Calculated properties

HfVTi2O8 [Cmm2], +1% (100) biaxial strain by DFT-PBE → magnetization M 0.08 Bohr magnetons per atom
MgCo2O3 [P3m1] by AM05+U → magnetization M 1.00 Bohr magnetons per atom
FeNi [R-3m] by DFT (LDA) → magnetization M 1.61 Bohr magnetons per atom; vs experiment: Fe0.5Ni0.5 (alloy, Fm-3m): saturation moment per atom = 1.69 μB (experimental value quoted from Swartzendruber et al.)
Mn2IrPd [P4/mmm] by DFT (r2SCAN) → magnetization M 0.00 Bohr magnetons per atom
Li2Cu2TeO6 [C2/m] by DFT-PBEsol → magnetization M 0.00 Bohr magnetons per atom
Cu2FeSnSe4 [Fmm2], -2.4% biaxial strain in the (100) plane by DFT-PBE → magnetization M 0.00 Bohr magnetons per atom
Co4B3 [C2/c], +3% biaxial strain in the (100) plane by DFT-PBEsol → magnetization M 0.17 Bohr magnetons per atom
chromium disilicide (CrSi2) [Fm-3m] by DFT-PBE → magnetization M 0.94 Bohr magnetons per atom
γ-HMnO2 [P2_1/c] by MS2 → magnetization M 0.00 Bohr magnetons per atom
CsCeO2 [P4/mmm], +2% uniaxial strain along [001], other dimensions held by DFT-PBE → magnetization M 0.21 Bohr magnetons per atom
RhCu [Pmma], +2.4% uniaxial strain along [010] by DFT-PBE → magnetization M 0.40 Bohr magnetons per atom
Bi2FeAlO6 [P4/mmm], at 8 GPa by DFT-PBE (remark: doubtful) → magnetization M 0.24 Bohr magnetons per atom
TaMoCo6 [P4/mmm], +4.5% (001) biaxial strain by WC → magnetization M 0.26 Bohr magnetons per atom
Pb2TiRuO6 [I4/m], uniaxially strained by -1.6% along [001] by hybrid DFT (HSE06) → magnetization M 0.20 Bohr magnetons per atom
Sb2TiFeO6 [Pmm2] by DFT-PBE (remark: not the ground state) → magnetization M 0.41 Bohr magnetons per atom
Au2CoSn [Fm-3m] by rSCAN → magnetization M 0.52 Bohr magnetons per atom
SmPd2Ga2 [I4/mmm] by DFT (r2SCAN) → magnetization M 1.19 Bohr magnetons per atom
Ba2RuSnO6 [Fm-3m] by DFT-PBEsol → magnetization M 0.22 Bohr magnetons per atom
ReSTe [P-6m2], at 4 GPa by r2SCAN+rVV10 → magnetization M 0.14 Bohr magnetons per atom
MgFeClBr3, nanosheet by DFT (r2SCAN) → magnetization M 0.67 Bohr magnetons per atom
Li2CrF6 [P42/mnm] by PBE+U → magnetization M 0.22 Bohr magnetons per atom
TiVO4 [I-4m2], -1.5% biaxial strain in the (001) plane by DFT (LDA) → magnetization M 0.14 Bohr magnetons per atom
CsMnFeF6 [Imma] by DFT (r2SCAN) → magnetization M 0.00 Bohr magnetons per atom
CdCu3O4 [P3m1] by DFT-PBE → magnetization M 0.16 Bohr magnetons per atom